crystal	space group	case	experimental value	theory	remark	result
ordered W$_{0.5}$Mo$_{0.5}$Se$_{2}$	P$\bar{6}$m2	-	W0.5Mo0.5Se2 (alloy, P63/mmc): smallest direct gap 1.56 eV (optical absorption at room temperature)	GW (G0W0@LDA)	doubtful	computed smallest direct gap 1.788 eV
In$_{2}$AlN$_{3}$	Cmc2$_{1}$	(100)-plane biaxial strain: -0.8%	-	PET-OMat-S (machine-learned potential)	-	energy relative to the unstrained cell 1.452 meV/atom; mean in-plane stress, positive in tension -2.106 GPa
CsCl-type NiMn	-	5 GPa	NiMn (β, cubic, Pm-3m) at ambient pressure: a = 2.97 Å (powder, precipitate isolated from aged Fe-Ni-Mn martensite, X-ray diffraction)	GGA-PBEsol	-	lattice constant a 2.844 Å; density 8.201 g/cm³; mean distance to the nearest neighbour 2.463 Å; shortest distance from Mn to its first shell of neighbours 2.463 Å; longest distance from Mn to its first shell of neighbours 2.463 Å; change in volume -2.724 %
In$_{3}$PSb$_{2}$	P3m1	-	-	GGA-PBE	-	density of states within about 0.2 eV of the Fermi level 0.051 states/eV per atom; shear modulus (Hill average) 21.04 GPa; Young's modulus (Hill average) 54.03 GPa; elastic constant C11 72.15 GPa; elastic constant C12 27.82 GPa; elastic constant C13 23.66 GPa
ordered Mg$_{0.5}$Cd$_{0.5}$WO$_{3}$	Pmn2$_{1}$	(010)-plane biaxial strain: -2.4%	-	PET-OMAD-S (machine-learned potential)	-	energy relative to the unstrained cell 10.40 meV/atom; mean in-plane stress, positive in tension -6.785 GPa
half-Heusler MgNiBi	F-43m	-	-	optB86b-vdW	-	computed band gap 0.00 eV
Mn$_{2}$FeZnC	P4/mmm	uniaxial [001] strain of +0.8%	-	GGA-PBE	-	density of states within about 0.2 eV of the Fermi level 0.741 states/eV per atom; spin polarisation near the Fermi level -67.40 %; largest spin moment on one atom 2.375 μB; energy relative to the unstrained cell 0.664 meV/atom; uniaxial stress, positive in tension 2.213 GPa
SrPbTi$_{2}$O$_{6}$	Pmm2	-	-	MACE-MPA-0 (machine-learned potential)	without LO-TO splitting	highest zone-center phonon 744 cm⁻¹
Ag$_{6}$GeCrS$_{8}$	Pm	+2% (010) biaxial strain, out-of-plane dimension fixed	-	GGA-PBEsol	-	mean distance to the nearest neighbour 2.299 Å; shortest distance from S to its first shell of neighbours 2.095 Å; longest distance from S to its first shell of neighbours 2.522 Å
BaSrHgAs$_{2}$	P3m1	+4.5% [1$\bar{1}$00] uniaxial strain, lateral dimensions fixed	-	GGA-PBEsol	doubtful	density of states within about 0.2 eV of the Fermi level 0.140 states/eV per atom
In$_{3}$PAs$_{2}$	Imm2	-	-	SevenNet-0 (machine-learned potential)	-	elastic Debye temperature 213.4 K
dicobalt silicide (Co$_{2}$Si)	Fm$\bar{3}$m	-	-	RPBE	-	density of states within about 0.2 eV of the Fermi level 1.434 states/eV per atom; mean Fermi velocity 2.790 10⁵ m/s; spin polarisation near the Fermi level -54.38 %; largest spin moment on one atom 0.436 μB
Ca4SbBiO	I4mm	-	-	LDA	-	hole mass (harmonic mean over directions) 0.206 m_e
lithium oxide (Li$_{2}$O)	Pn$\bar{3}$m	-	Li2O (Fm-3m): volume 8.22 Å³/atom (diffraction)	r²SCAN	-	volume 11.9 Å³ per atom
CrGe$_{2}$S$_{3}$	Immm	uniaxial [001] strain of +1.2%	-	GGA-PBEsol	-	longest distance from Ge to its first shell of neighbours 2.740 Å; mean transverse strain -0.388 %
indium fluoride (InF$_{3}$)	R$\bar{3}$c	-	-	revTPSS	doubtful	hole mass (harmonic mean over directions) 3.050 m_e